formula & space group & case & method & calculated bandgap [eV] & measured \\
\hline
Mg$_{2}$ThSe$_{4}$ & Cccm, orthorhombic & - & r²SCAN+rVV10 & 1.78 & - \\
Li$_{3}$Fe$_{2}$O$_{6}$ & Fdd2, orthorhombic & - & r²SCAN+U & 0.69 & - \\
ordered LiBr$_{0.75}$Cl$_{0.25}$ & Pm, monoclinic & - & r²SCANh & 6.38 & - \\
K$_{2}$NaAlP$_{2}$ & Ibam, orthorhombic & - & r²SCANh & 2.57 & - \\
Ca$_{3}$Ti$_{2}$O$_{7}$ & I4/mmm, tetragonal & - & HSE06 hybrid DFT & 3.40 & Ca3Ti2O7 (Cmc21): band gap = 3.94 eV (single crystal, 300 K, optical absorption) \\
Sb$_{3}$S$_{4}$I & P2$_{1}$/m, monoclinic & - & HSE06 hybrid DFT & 1.65 & - \\
Ba(OH)F·H2O & Cm & - & r²SCAN+rVV10 & 5.17 & - \\
barium hexafluoroplatinate & R-3, rhombohedral & start: r²SCAN & GW (G0W0@r²SCAN) & 6.73 & - \\
Tl$_{3}$Hg$_{2}$F$_{7}$ & I4/mmm, tetragonal & - & HSE06 hybrid DFT & 3.58 & - \\
Ba$_{6}$V$_{2}$W$_{2}$O$_{17}$ & P6$_{3}$/mmc, hexagonal & - & HSE06 hybrid DFT & 4.91 & - \\
lead metavanadate & C2/m, monoclinic & - & r²SCAN+rVV10 & 2.38 & PbV2O6 (Pnma): band gap = 2.6 eV \\
TiNb$_{2}$Bi & Ama2, orthorhombic & - & r2SCAN meta-GGA & 0.00 & - \\
PbSeS$_{12}$ & Cm, monoclinic & - & DFT (PBE) & 0.89 & - \\
tetragonal LiYO$_{2}$ & I4$_{1}$/amd, tetragonal & - & DD-r²SCANH with spin-orbit coupling & 7.32 & - \\
CsHgBr$_{2}$Cl & P4/mbm, tetragonal & - & r²SCAN+rVV10 & 0.59 & - \\
Mn$_{6}$FeAlSi$_{2}$ & I4/m, tetragonal & - & r2SCAN meta-GGA & 0.00 & - \\
RbCaBi & P4/nmm, tetragonal & - & HSE06 hybrid DFT & 1.49 & - \\
Ag$_{2}$Mn$_{3}$O$_{8}$ & C2, monoclinic & - & r²SCAN+U & 0.16 & - \\
Ba2MgPoO6 & Fm-3m & - & G0W0 with spin-orbit coupling & 2.57 & - \\
CuVO$_{3}$ & P2$_{1}$/m, monoclinic & - & r2SCAN meta-GGA & 0.61 & - \\
CsPSO$_{6}$ & P2$_{1}$/m, monoclinic & - & HSE06 hybrid DFT & 7.07 & - \\
Li$_{2}$BaMg$_{2}$Te$_{4}$ & P2/m, monoclinic & - & HSEsol & 2.72 & - \\
montroseite vanadium oxyhydroxide & - & - & r²SCAN+U+rVV10 & 0.80 & - \\
Li$_{6}$Ba$_{10}$W$_{5}$O$_{28}$ & I-4, tetragonal & - & HSE06 hybrid DFT & 4.25 & - \\